First-principles data

1. Ba2AsNbO6 (space group P4/mmm): PBE cell volume per atom 14.5 Å³/atom
2. trigonal AlB<sub>3</sub>N<sub>2</sub>P<sub>2</sub> (space group P3m1, No. 156): GFN1-xTB (tight binding) cell volume per atom 13.3 Å³/atom
3. rock-salt SnSb (space group Fm-3m, No. 225): r2SCAN cell volume per atom 28.8 Å³/atom [observed: volume = 28.79 Å³/atom (diffraction)]
4. orthorhombic TaW<sub>2</sub>O<sub>8</sub> (space group Amm2, No. 38), uniaxial strain ε = -0.8% along [010]: PBEsol cell volume per atom 11.6 Å³/atom
5. cubic Fe<sub>15</sub>Co (space group Pm-3m, No. 221): EAM (force field) cell volume per atom 11.7 Å³/atom
6. trigonal HgZnSeTe (space group P3m1, No. 156): PET-MAD-S 1.6 (machine-learned potential) cell volume per atom 29.0 Å³/atom
7. trigonal ScGa<sub>3</sub>Al<sub>2</sub>As<sub>6</sub> (space group P3m1, No. 156): PET-MAD-S 1.6+D3(BJ) (machine-learned potential) cell volume per atom 23.4 Å³/atom
8. MoTi2Al6 (space group C222): PBEsol cell volume per atom 16.0 Å³/atom